Computed values

At the PBE+D3(BJ) level, MoVS4 (P-6m2, #187) (-0.5% biaxial strain parallel to (0001)) shows a V/N of 17 Å3/atom.
At the PBE level, ordered Ge0.5Sn0.5TiC (P3m1, #156) shows a V/N of 17 Å3/atom.
At the PBE level, Hf2ZrSiO8 (I-4m2) shows a V/N of 12 Å3/atom.
According to MACE-MPA-0 (machine-learned potential), NiO2 (Fd-3m, #227) (-3% biaxial strain parallel to (001)) has a V/N of 10 Å3/atom.
According to PET-OMat-S (machine-learned potential), Sr2CrN3 (P-1, #2) (at a pressure of 6 GPa) has a V/N of 15 Å3/atom. In the lab, Sr2CrN3 (P-1) at ambient pressure shows a volume of 15.60 Å³/atom (173 K, diffraction).
According to SevenNet-0 (machine-learned potential), ordered Mg0.25Hg0.75S0.75Se0.25 (Pm, #6) has a V/N of 27 Å3/atom.
At the PBEsol level, fcc Au shows a V/N of 17 Å3/atom. In the lab, it shows a volume of 16.96 Å³/atom (diffraction).
At the PET-MAD-S 1.6 (machine-learned potential) level, Ga2AlSb3 (P3m1, #156) shows a V/N of 29 Å3/atom.
At the CHGNet 0.3.0 (machine-learned potential) level, FeSi-type RuSi (P213) (-1.5% biaxial strain in the (001) plane) shows a V/N of 13 Å3/atom.
According to CHGNet 0.3.0 (machine-learned potential), ordered Ga0.5Al0.5As (Cm, #8) has a V/N of 24 Å3/atom.
According to PBEsol, HAlO2 (Pa-3, #205) (input structure: Pa-3) has a V/N of 7 Å3/atom. In the lab, HAlO2 (Pnma) shows a volume of 7.37 Å³/atom (diffraction).
At the PBE level, Fe2Ni2SiP (Pmc2_1, #26) shows a V/N of 11 Å3/atom.
At the LDA level, rock salt TiN (Fm-3m, #225) shows a V/N of 9 Å3/atom. Measurements on it find a volume of 9.51 Å³/atom (diffraction).
At the SevenNet-0 (machine-learned potential) level, TaTiW2 (Pmmm, #47) shows a V/N of 17 Å3/atom.
At the LDA level, ordered Cd0.5Zn0.5S0.5Se0.5 (P3m1, #156) (-0.75% biaxial strain parallel to (0001)) shows a V/N of 22 Å3/atom.
According to rigid-ion Morse (force field), BaSrCaMgSi2O8 (P3m1, #156) (uniaxially strained by +3% along [0001]) has a V/N of 13 Å3/atom.
At the rSCAN level, Y2CoAl8 (P4/mmm, #123) shows a V/N of 18 Å3/atom.
According to SevenNet-l3i5 (machine-learned potential), LaAuAl (P6_3/mmc, #194) has a V/N of 25 Å3/atom.
At the PBEsol level, ordered PbTi0.5Hf0.5O3 (P4/mmm, #123) shows a V/N of 13 Å3/atom.
At the PBE level, Sr2RuSnO6 (C2/m, #12) (-1% biaxial strain parallel to (100)) shows a V/N of 13 Å3/atom.
According to PET-OMAD-S (machine-learned potential), ordered Sn0.75Si0.25 (P-4m2, #115) (uniaxially strained by +1.6% along [110]) has a V/N of 31 Å3/atom.
According to PBE+rVV10L, ordered Hf0.5Zr0.5 (Cmmm, #65) has a V/N of 22 Å3/atom.
At the PBEsol level, GaB6P7 (R3m, #160) shows a V/N of 13 Å3/atom.
According to PET-OMat-S (machine-learned potential), Ti6AgAu (I4/mmm, #139) has a V/N of 17 Å3/atom.
At the GFN1-xTB (tight binding) level, InGa4AlN6 (P3m1, #156) shows a V/N of 13 Å3/atom.
According to CHGNet 0.3.0 (machine-learned potential), rutile VO2 (P4_2/mnm, #136) (+2.25% biaxial strain parallel to (110)) (remark: doubtful: it relaxed to a cell whose proportions differ from the given one's by over 8%) has a V/N of 11 Å3/atom. Measurements on unstrained VO2 (P42/mnm) find a volume of 9.77 Å³/atom (diffraction).
At the SevenNet-0 (machine-learned potential) level, LiGaSn2O6 (R3, #146) shows a V/N of 11 Å3/atom.
At the MACE-MPA-0 (machine-learned potential) level, Hf2ZrGeO8 (P2/m) shows a V/N of 12 Å3/atom.
According to MACE-MPA-0 (machine-learned potential), Pb3C2Ge (Imm2) has a V/N of 22 Å3/atom.
According to LDA, SnSi5 (P3m1, #156) has a V/N of 22 Å3/atom.
According to Stillinger-Weber (force field), ZnS (P6_3mc, #186) (P63mc configuration 1 prior to optimization) has a V/N of 20 Å3/atom. Experiment gives ZnS (10-layer polytype, P63mc) a volume of 19.76 Å³/atom (diffraction).
At the PET-OMAD-S+D3(BJ) (machine-learned potential) level, SiS2 (P2_1/c, #14) (+1.5% biaxial strain parallel to (100)) shows a V/N of 21 Å3/atom. Experimentally, unstrained SiS2 (I-42d) has a volume of 21.34 Å³/atom (diffraction).